DFT results

barium niobium oxide (BaNb4O11) (No. 182) by GW (G₀W₀@r2SCAN) → calculated VBM–CBM gap 4.19 eV
sodium mercury iodide (Na4HgI4) (No. 87) by hybrid DFT (HSE06) → calculated VBM–CBM gap 4.58 eV
barium iron platinum oxide (Ba4Fe2PtO10) (No. 64) by hybrid DFT (HSE06) → calculated VBM–CBM gap 0.92 eV
SrCuSbS3 (P21/m) by hybrid DFT (HSE06) → calculated VBM–CBM gap 1.75 eV
copper cobalt titanium sulfide (Cu2CoTi3S8) (No. 166) by hybrid DFT (HSE06) → calculated VBM–CBM gap 0.00 eV
cubic Laves phase SrRh2 by hybrid DFT (HSE06) → calculated VBM–CBM gap 0.00 eV [experiment: band gap 0 eV (a metal, no gap)]
silver iron molybdenum oxide (AgFeMo2O8) (No. 15) by hybrid DFT (HSE06) → calculated VBM–CBM gap 2.90 eV
NaCoAsCl6 (No. 149) by hybrid DFT (HSE06) → calculated VBM–CBM gap 3.70 eV
Ba2BiTaO6 (C2/m) by hybrid DFT (HSE06) → calculated VBM–CBM gap 3.54 eV [experiment: Ba2BiTaO6 (R-3): band gap 3.2 eV (film, 40 nm, optical absorption)]
Hf2Ti4Ge3C3 (C2/c) by hybrid DFT (HSE06) → calculated VBM–CBM gap 0.00 eV
K2TiO2Se (C2/c) by hybrid DFT (HSE06) → calculated VBM–CBM gap 3.31 eV
C10H13Cl2N3O4 (No. 2) by hybrid DFT (HSE06) → calculated VBM–CBM gap 4.30 eV
Nb3Cl8 (R-3m) by hybrid DFT (HSE06) → calculated VBM–CBM gap 1.12 eV [experiment: Nb3Cl8 (P-3m1): optical gap 1.12 eV (100 nm, optical absorption peak)]
Na3Cr(BO3)(PO4) (No. 11) by hybrid DFT (HSE06) → calculated VBM–CBM gap 5.16 eV
cesium radium bismuth oxide (CsRa2BiO5) (No. 71) by DFT (r2SCAN) → calculated VBM–CBM gap 1.72 eV
sodium silver uranium sulfide (NaAg2US4) (No. 119) by hybrid DFT (HSE06) → calculated VBM–CBM gap 0.48 eV
intermetallic HfNb3Mn8 (No. 8) by DFT (r2SCAN) → calculated VBM–CBM gap 0.00 eV
La7GeP5 (No. 63) by r2SCAN+rVV10 → calculated VBM–CBM gap 0.00 eV
LaNbGa (P4/nmm) by DFT (r2SCAN) → calculated VBM–CBM gap 0.00 eV
titanium telluride (TiTe) (No. 129) by hybrid DFT (HSE06) → calculated VBM–CBM gap 0.00 eV
intermetallic HfZrCuIn (No. 99) by DFT (r2SCAN) → calculated VBM–CBM gap 0.00 eV
gadolinium rhenium bromide (Gd4ReBr4) (No. 130) by r2SCAN+rVV10 → calculated VBM–CBM gap 0.25 eV
PtSc4Se2S (P2/m) by hybrid DFT (HSE06) → calculated VBM–CBM gap 0.00 eV
potassium bismuth indium oxide (K4BiIn3O8) (No. 166) by hybrid DFT (HSE06) → calculated VBM–CBM gap 2.64 eV
lithium gallium hafnium chloride (LiGaHfCl6) (No. 163) by hybrid DFT (HSE06) → calculated VBM–CBM gap 3.52 eV
RbCoAsCl6 (No. 5) by hybrid DFT (HSE06) → calculated VBM–CBM gap 3.73 eV
lanthanum copper cobalt oxide (La2CuCoO6) (No. 14) by hybrid DFT (HSE06) → calculated VBM–CBM gap 1.57 eV
rubidium beryllium manganese chloride (RbBe2MnCl8) (No. 2) by hybrid DFT (HSE06) → calculated VBM–CBM gap 1.07 eV
CrCl2F4 (C2/m) by hybrid DFT (HSE06) → calculated VBM–CBM gap 0.00 eV
rubidium magnesium protactinium selenide (Rb2MgPaSe4) (No. 10) by hybrid DFT (HSE06) → calculated VBM–CBM gap 2.06 eV
Cs3SbSe3 (No. 198) by hybrid DFT (HSE06) → calculated VBM–CBM gap 3.09 eV
rock-salt CrN by GW (G₀W₀@HSE06) → calculated VBM–CBM gap 1.51 eV